Simulation summary

Compound  Symmetry  Functional  Remark  Formation energy [eV/atom]  observed
pyrite IrO₂  -  DFT (r2SCAN)  -  -0.86  IrO2 (P42/mnm): formation enthalpy -243 kJ/mol (298 K, Barin thermochemical tables)
MoSi2-type PdTi₂  I4/mmm, no. 139  PET-OMat-S (machine-learned potential)  doubtful: it includes the strain energy of another functional's geometry  -0.45  -
ZrSn2S5Se  P3m1  r2SCAN+D3(BJ)  -  -0.99  -
MnO₈Zn₆  Fm-3m, no. 225  DFT (r2SCAN)  -  -1.64  -
CGePb₂  R3m, no. 160  DFT-PBEsol  -  1.01  -
CsP₂Ti₂  I4/mmm, no. 139  SCAN  doubtful: it includes the strain energy of another functional's geometry  -0.93  -
MoCrC2Te2  P2/m  DFT-PBEsol  -  0.72  -
CdPbSeTe  P3m1, no. 156  DFT-PBE  doubtful: it includes the strain energy of another functional's geometry  -0.40  -
CaFe₄Sc  F-43m, no. 216  MACE-MPA-0 (machine-learned potential)  -  0.05  -
Ni₃P₈Ti₄  P-4m2, no. 115  SevenNet-l3i5 (machine-learned potential)  -  -0.85  -
AlN₂Sc  P-6m2, no. 187  DFT-PBEsol  -  -1.56  -
N₇TaW₆  R-3, no. 148  MACE-MPA-0 (machine-learned potential)  -  -0.14  -
GeSi₅  Imm2, no. 44  DFT (LDA)  -  0.00  -
NbReSi₄  C2/m, no. 12  DFT-PBE  -  -0.43  -
Bi₂BrO₄Pr  P4/mmm, no. 123  MACE-MPA-0 (machine-learned potential)  -  -2.10  -
Tl3Cu5O4  C2  DFT (r2SCAN)  doubtful  -0.54  -
4H-SiC  P63mc  DFT-PBE  doubtful: it includes the strain energy of another functional's geometry  -0.22  formation enthalpy -66.6 kJ/mol, or -0.345 eV/atom (4H)
Hg₄STe₃  Cmmm, no. 65  PET-MAD-S 1.6 (machine-learned potential)  -  0.12  -
Ga₄SSe₂Te  P3m1, no. 156  DFT (LDA)  doubtful: it includes the strain energy of another functional's geometry  -0.49  -
Mo₃S₆Se₂W  Pm, no. 6  vdW-DF-cx  doubtful: it includes the strain energy of another functional's geometry  -1.00  -
GeO₆SiSn₂  R3, no. 146  SevenNet-l3i5 (machine-learned potential)  -  -1.82  -
CaRu2P2  I4/mmm  PBE+D2  doubtful: it includes the strain energy of another functional's geometry  -1.00  -
BaCaHf2O6  I-42m  DFT (r2SCAN)  -  -3.60  -
PtCoNiSi6  I4mm  RPBE  doubtful: it includes the strain energy of another functional's geometry  -0.36  -